When Na2LiInI4 (I4/mmm) is calculated with HSE06 (remark: without LO-TO splitting), the highest phonon wavenumber at q = 0 (without LO–TO splitting) is 249 cm^-1.
We ran r²SCAN+D3(BJ) on SnTe2 (P2_1/c) and found that its average distance from the Sn site to its 4 nearest neighbors is 2.780 Å.
When Zn2GeSeS3 (Cm) is calculated with PBEsol (remark: without LO-TO splitting), the highest phonon wavenumber at q = 0 (without LO–TO splitting) is 375 cm^-1.
When CaOsRuO6 (P312) is calculated with B3LYP (remark: doubtful), the net magnetization is 0.00 μB per atom.
We ran r2SCAN on TaWMoAs3 (R3) and found that its phonon-induced electrical resistivity parallel to the basal plane at 300 K is 30.19 uOhm cm, its c-axis ρe-ph at 300 K is 14.37 uOhm cm, its electron-phonon coupling constant λ is 0.345 and its mean free path le of conduction electrons at 300 K is 5.686 nm.
We ran HSE06 on Cu2CdSiSTe2Se (Cm) (+3.6% shear, axes [100] and [010]) and found that its avg. NN distance rNN is 2.373 Å, its shortest Cd nearest-neighbour distance is 2.659 Å and its longest center-to-vertex distance in the Cd coordination polyhedron is 2.788 Å.
When In2Al3P4Sb (Cm) is calculated with PBEsol, the bulk modulus K is 71 GPa.
We ran PBEsol on SrCrO4 (I41/amd) and found that its mean atomic volume is 15.3 A^3/atom. In experiments on SrCrO4 (P21/c), the volume is 14.26 Å³/atom (diffraction).